According to PBE, niobium incorporated on the germanium sublattice (Nb$_\text{Ge}$) in scheelite-type HfGeO$_{4}$ (1 in 4) has a theoretical largest spacing between adjacent energy levels near the Fermi level of 3.262 eV and a theoretical ε(lowest unoccupied) − ε(highest occupied) of 0.169 eV.
At the PBE level, a neutral missing lanthanum atom (v$_\text{La}$) in a sheet of LuLaTe$_{6}$ (32-atom cell) (remark: doubtful) shows an electron work function of 4.91 eV.
According to r2SCAN, zinc incorporated on the indium sublattice (Zn$_\text{In}$) (site 3 of 3) in rhombohedral ordered In$_{0.75}$Ga$_{0.25}$As [R3m, #160] (8.33% Zn) has a unit-cell parameter a of 4.211 Å, a cell length c of 41.58 Å, an average bond length at the dopant site (4 nearest neighbors) of 2.470 Å and a ΔV$_{atom}$/V$_{atom}$ of -1.760 %.
At the r2SCAN level, orthorhombic ordered W$_{0.75}$Mo$_{0.25}$Ge$_{0.25}$Si$_{1.75}$ [Amm2, #38] shows a D(E) averaged from about 0.4 eV below to about 0.4 eV above E$_{F}$ of 0.107 states/eV per atom.
According to PBEsol, the (001) face of orthorhombic Sc$_{2}$AlN$_{3}$ [Immm, #71] (4.6 Å film) has an electron work function of 3.25 eV.
At the PBE level, a neutral Mn vacancy in Li2CdMn3O8 [R-3m] (28-atom cell) (remark: doubtful) shows a net spin magnetic moment per cell of 11 Bohr magnetons.
At the Stillinger-Weber (force field) level, Zn5S2Se2Te [Imm2] shows a cell volume per atom of 23.0 Å^3/atom.
Measurements on undoped PbSe (Fm-3m) find a band gap of 0.26 eV (295 K, optical absorption edge). According to r2SCAN, arsenic incorporated on the selenium sublattice (As$_\text{Se}$) in rock salt PbSe [Fm$\bar{3}$m, #225] (1 in 16) has a theoretical largest spacing between adjacent energy levels near the Fermi level of 0.458 eV and a theoretical ε(lowest unoccupied) − ε(highest occupied) of 0.000 eV.
According to HSE06@PBE, neutral antisite gallium on the indium sublattice (Ga$_\text{In}$) in hexagonal ordered InGa$_{0.5}$Al$_{0.5}$O$_{3}$ [P$\bar{6}$m2, #187] (30-atom cell) has a theoretical largest spacing between adjacent energy levels near the Fermi level of 3.390 eV and a theoretical ε(lowest unoccupied) − ε(highest occupied) of 3.390 eV.
At the PBE+D3(BJ) level, iron incorporated on the molybdenum sublattice (Fe$_\text{Mo}$) (site 1 of 3) in hexagonal ordered MoS$_{1.5}$Se$_{0.5}$ [P$\bar{6}$m2, #187] (1 in 12) shows a unit-cell parameter a of 3.172 Å, a cell length c of 24.42 Å, an average bond length at the dopant site (6 nearest neighbors) of 2.370 Å and a ΔV$_{atom}$/V$_{atom}$ of -0.620 %.
According to r2SCAN, a neutral missing silicon atom (v$_\text{Si}$) (site 6 of 7) in orthorhombic GeSi$_{11}$ [Pmm2, #25] (24-atom cell, Ge-rich) has a formation energy of 3.90 eV.
According to PBEsol, the (100) face of tetragonal CuSnO$_{2}$ [I4mm, #107] (5.8 Å film) has an electron work function of 4.93 eV.